[HSE06 hybrid DFT] Si4CSn3 (Pmm2, no. 25), biaxially strained by -2% in the (001) plane: computed band gap = 0.00 eV
[HSE06 hybrid DFT] Ba2I3Br (P-3m1, no. 164) (remark: doubtful: two programs disagree under PBEsol): computed smallest direct gap = 3.615 eV
[HSE06+D3(BJ)] C18H10Cl2N2O4 (P21/c), at 3 GPa: volume = 8.9 Å³/atom; vs measured: C18H10Cl2N2O4 (P21/c) at ambient pressure: volume = 10.73 Å³/atom (300 K, diffraction)
[DFT-LDA] CaOsF6 (R-3m, no. 166) (remark: doubtful: it includes the strain energy of another functional's geometry): energy of formation = -2.58 eV/atom
[HSE06 hybrid DFT] In3S4 (C2/m, no. 12): density of states within about 0.2 eV of the Fermi level = 0.134 states/eV per atom, energy relative to the Fd-3m structure = 3.33 meV/atom
[GGA-PBEsol] PbCd2HgSe4 (C2, no. 5): energy relative to the I-42m order = 1.262 meV/atom
[rMS-RPBEl] AgCu2Bi4 (R-3m, no. 166): computed band gap = 0.00 eV
[GGA-PBEsol] NbPt6Ga (P4/mmm, no. 123): volume = 15.1 Å³/atom
[DFT-LDA] Ca2MnO3 (Immm, no. 71), +3.6% uniaxial deformation along [010], cell otherwise fixed: computed band gap = 1.25 eV
[rVV10] SrVMnP2 (I-4m2, no. 119) (remark: doubtful; without LO-TO splitting): top optical phonon = 359 cm-1
[GGA-PBEsol] FeCoPtAu5 (Pmm2, no. 25): density of states within about 0.2 eV of the Fermi level = 0.615 states/eV per atom, spin polarisation near the Fermi level = -53.19 %, shear modulus (Hill average) = 42.51 GPa, Young's modulus (Hill average) = 118.6 GPa, largest spin moment on one atom = 3.038 μB, Poisson's ratio (Hill average) = 0.395
[MACE-MPA-0 (machine-learned potential)] Ba2RuPdZn (Imm2, no. 44): lowest optical phonon at the zone centre (negative if imaginary) = 49.23 cm⁻¹